Calculated properties

| Formula | Symmetry | System | Method | Remark | EA [eV] | experiment |
|---|---|---|---|---|---|---|
| (110) AlN$_2$Sc surface | #123 | 12.9-Å-thick slab | DFT-r2SCAN | - | 2.14 | - |
| (110) CdMgTe$_2$ surface | #122 | 11.4-Å-thick slab | DFT-r2SCAN | - | 3.39 | - |
| Pt$_3$S$_5$Se | #146 | ultrathin sheet, 2-layer slab | r2SCAN+rVV10 | doubtful | 5.04 | - |
| (110) AlSb surface | - | 13.1-Å-thick slab | DFT-PBEsol | - | 4.28 | electron affinity = 3.6 eV ((110) face, photoelectric threshold minus the band gap) |
| Y3Sc2InN6 | - | (010) film, about 7 Å thick ({110} on the underlying tetragonal axes) | DFT-r2SCAN | - | 2.26 | - |
| (110) Cl$_3$HRb$_4$ surface | #123 | 16.2-Å-thick slab | PBE+D3 | - | 0.92 | - |
| (11$\bar{2}$0) LuO$_3$Y surface | #156 | 7.3-Å-thick slab | DFT-r2SCAN | - | 1.44 | - |
| WMoSTe3 | C2/m | sheet, 2 layers | DFT-r2SCAN | - | 4.19 | - |